First-principles data

TiAuZn in P4mm by DFT-PBEsol → orientation-averaged ρλ product 8.483 10⁻¹⁶ Ω m², basal-plane resistivity scaling figure of merit (ρ0λ) 7.125 10⁻¹⁶ Ω m², c-axis resistivity scaling figure of merit (ρ0λ) 13.71 10⁻¹⁶ Ω m²
Zr6GaSi in P-6m2 by DFT-r2SCAN → average DOS within approximately ±0.2 eV of the Fermi level 0.572 states/eV per atom
monoclinic Sc3LuC2Cl4 in Pm, monoclinic by rVV10 (remark: doubtful: it relaxed to a cell whose proportions differ from the given one's by over 8%) → E_f -1.7 eV/atom
rhombohedral MgSrS2O8 in R-3, rhombohedral by DFT-r2SCAN → E_f -2.3 eV/atom
ZrWVN2 in Cc by MACE-MPA-0 (machine-learned potential) → modulus of rigidity (Hill average) 81.77 GPa, Young's modulus (Voigt–Reuss–Hill average) 219.9 GPa, ν (Hill average) 0.344, polycrystalline P-wave velocity 5.899 km/s, transverse wave speed cT in a polycrystalline solid 2.873 km/s, Debye temperature from elastic wave velocities 421.3 K
monoclinic CdHg2SeTe2 in Cm, monoclinic by DFT-HSE06 → theoretical Eg (direct) 0.293 eV
rhombohedral PtPdCl6 in R-3, rhombohedral by DFT-r2SCAN → ρ 4.951 g/cm^3, mean NN distance 2.381 Å, length of lattice vector a 5.988 Å, unit-cell edge length c 16.66 Å, average of the 2 shortest interatomic distances from the Cl site 2.414 Å
Ba4HfGe3O12 in P4/mmm by DFT-r2SCAN → static εr 54
CaPN in P21/m, on the lattice of CaAsN by DFT-PBEsol (remark: without LO-TO splitting) → highest optical phonon frequency at Γ 885 cm⁻¹
tetragonal Ni2CaSiAs in I4mm, tetragonal by DFT-PBEsol → ρ(300 K) 25 micro-ohm cm
hexagonal PdTiGe in P-62m, hexagonal, +3.6% (0001) biaxial strain by WC → average DOS within approximately ±0.2 eV of the Fermi level 0.447 states/eV per atom
orthorhombic strontium tin oxide (SrSnO3) in Imma, orthorhombic, under +4.5% shear between [001] and [100] by DFT-r2SCAN → static εr 17; vs experimental value: unstrained SrSnO3 (Pnma): static permittivity = 12 (ceramic)
orthorhombic H5NI2 in Imm2, orthorhombic by rVV10 → average volume per atom 19 Å3/atom
hexagonal CSi3 in P-6m2, hexagonal, (0001)-plane biaxial strain: +2.25%, cell clamped out of plane by DFT-r2SCAN → average DOS within approximately ±0.2 eV of the Fermi level 0.110 states/eV per atom, energy difference ΔE with respect to the unstrained lattice 12.74 meV atom⁻¹, mean in-plane normal stress in the tension-positive convention 5.962 GPa
AgPbP in R3m by PET-OMat-S+D3(BJ) (machine-learned potential) (remark: without LO-TO splitting) → highest optical phonon frequency at Γ 368 cm⁻¹
monoclinic AgGeTaO5 in C2/c, monoclinic by optB88-vdW → theoretical Eg (direct) 2.335 eV
AuAlS2 in Pccm by r2SCAN+D3(BJ) → me* 0.35 mₑ
HgSc4As4Se in R3m, +1.5% uniaxial strain along [11-20] by DFT-r2SCAN → average volume per atom 29 Å3/atom
tetragonal MnLuNO in P4/mmm, tetragonal by vdW-DF2 (remark: not the ground state) → net magnetic moment μ 1.2 Bohr magnetons per atom
tetragonal ordered Cs0.5K1.5S in P-4m2, tetragonal by DFT-HSE06 → lowest optical-branch frequency at the BZ center (negative for an imaginary mode) 52.19 cm⁻¹
tetragonal NbFr2OF5 in I4mm, tetragonal, uniaxial strain ε = -1.5% along [100] by r2SCAN+rVV10 → average volume per atom 22 Å3/atom
Cu2MnSiSe4 in I-42m, +0.8% biaxial strain in the (001) plane by r2SCAN+rVV10 → average volume per atom 21 Å3/atom
tetragonal Pd7V in I4/mmm, tetragonal by DFT-r2SCAN → average DOS within approximately ±0.2 eV of the Fermi level 0.882 states/eV per atom
orthorhombic TlRbGeCl5Br in Imm2, orthorhombic by PBEsol+SOC (remark: doubtful: it includes the strain energy of another functional's geometry) → E_f -1.1 eV/atom
L12 Pd3Ti in Pm-3m, cubic, uniaxial strain ε = -1.5% along [111] by CHGNet 0.3.0 (machine-learned potential) → average volume per atom 15 Å3/atom; vs experimental value: unstrained Pd3Ti (Pm-3m): volume = 13.94 Å³/atom (diffraction)
NaLi2Zr3Rh3Sn3 in Imm2 by HISS (remark: without LO-TO splitting) → highest optical phonon frequency at Γ 410 cm⁻¹
Gd3CuAg2O6 in C2/m by DFT-HSE06 → average volume per atom 17 Å3/atom
Cr2InGaO8 in Imm2 by DFT-PBEsol → average volume per atom 10 Å3/atom
rhombohedral Al6Si5 in R-3c, rhombohedral, -0.8% (0001) biaxial strain by WC → average volume per atom 19 Å3/atom
MoCrN in P4/nmm by DFT-PBEsol → C33 566.4 GPa, C44 101.9 GPa, ν (Hill average) 0.299, polycrystalline P-wave velocity 7.802 km/s, transverse wave speed cT in a polycrystalline solid 4.179 km/s, Debye temperature from elastic wave velocities 636.9 K
monoclinic Be2Li3NaS4 in Cm, monoclinic, at a pressure of 8 GPa by DFT-HSE06 → average volume per atom 14 Å3/atom
monoclinic SnCa2F8 in C2/m, monoclinic by DFT-HSE06 (remark: without LO-TO splitting) → highest optical phonon frequency at Γ 620 cm⁻¹